Simulation summary

[PBEsol] sodium hydrogen difluoride (R-3m, No. 166): bulk modulus = 34 GPa
[r²SCAN] B2 MgY: bulk modulus = 44 GPa [measured: bulk modulus = 42 GPa (Voigt average from measured stiffnesses)]
[r²SCAN] Cu2RhAg (P3m1): bulk modulus = 165 GPa
[PBEsol] Ga2AlP2As (I-4m2): bulk modulus = 80 GPa
[PBEsol] TiPtRuNb (P4mm, No. 99): bulk modulus = 234 GPa
[PBEsol] rocksalt scandium monoselenide: bulk modulus = 91 GPa
[PBEsol] InAlP2 (P-4m2, No. 115): bulk modulus = 77 GPa
[PBEsol] SrCa2NBi (P4/mmm, No. 123): bulk modulus = 55 GPa
[PBEsol] cubic BaCl2 (Fm-3m): bulk modulus = 34 GPa [measured: BaCl2 (Pnma): bulk modulus = 47.2 GPa]
[PET-OMAD-S (machine-learned potential)] NiRuAl2 (Fm-3m): bulk modulus = 183 GPa
[PBEsol] AlScN2 (R3m, No. 160), +1.6% uniaxial strain along [1-100]: bulk modulus = 162 GPa
[r²SCAN] NaCl-type lanthanum monosulfide: bulk modulus = 85 GPa [measured: bulk modulus = 83 GPa (fcc)]
[PBEsol] B2 ruthenium aluminide (Pm-3m, No. 221): bulk modulus = 221 GPa [measured: bulk modulus = 208 GPa (polycrystal, experimental column of Table 8)]
[PBEsol] cadmium telluride, -0.5% biaxial strain in the (001) plane: bulk modulus = 42 GPa [measured: unstrained CdTe (zincblende, F-43m): bulk modulus = 42 GPa]
[PBEsol] Cd2STe (R3m): bulk modulus = 49 GPa
[LDA] rocksalt strontium telluride (Fm-3m, No. 225): bulk modulus = 39 GPa [measured: bulk modulus = 40 GPa]
[PBEsol] chalcopyrite lithium aluminum telluride: bulk modulus = 30 GPa
[PBEsol] 2H-SiGe, -0.8% biaxial strain in the (0001) plane: bulk modulus = 86 GPa
[PBEsol] Mg2SiSe4 (Fd-3m, No. 227): bulk modulus = 64 GPa
[PBE] orthorhombic calcium chloride (Pnnm, No. 58): bulk modulus = 22 GPa
[PET-OMAD-S (machine-learned potential)] C15 W2Hf: bulk modulus = 215 GPa
[PBEsol] Al2GaAs3 (P3m1, No. 156): bulk modulus = 71 GPa
[PBE] alpha-hafnium: bulk modulus = 109 GPa [measured: bulk modulus = 108.5 GPa (Voigt-Reuss-Hill average from elastic constants)]
[PBEsol] B2NP (P3m1, No. 156), +1.6% uniaxial strain along [1-100]: bulk modulus = 214 GPa
[PBE] barium sulphide (Fm-3m, No. 225), on the lattice of SrS: bulk modulus = 86 GPa [measured: unstrained BaS (6-coordinated): bulk modulus = 55.1 GPa]
[PBEsol] Rh3AlBe2 (P-3m1, No. 164): bulk modulus = 220 GPa
[PBEsol] PtZrGe (F-43m, No. 216), -2% biaxial strain in the (111) plane: bulk modulus = 177 GPa
[PBEsol] Al2AsSb (P-4m2, No. 115), +0.75% biaxial strain in the (001) plane: bulk modulus = 60 GPa
[PBE] InBN2 (P-4m2, No. 115): bulk modulus = 205 GPa
[PET-OMAD-S (machine-learned potential)] baddeleyite-type titania: bulk modulus = 199 GPa [measured: bulk modulus = 304 GPa (powder, X-ray diffraction at 15-42 GPa)]
[PET-OMAD-S (machine-learned potential)] Mg2SrSb2 (P-3m1, No. 164): bulk modulus = 38 GPa
[PBEsol] rock-salt ZrN (Fm-3m), at 2.5 GPa: bulk modulus = 281 GPa [measured: ZrN (Fm-3m) at ambient pressure: bulk modulus = 216 GPa (single crystal, from measured single-crystal elastic constants)]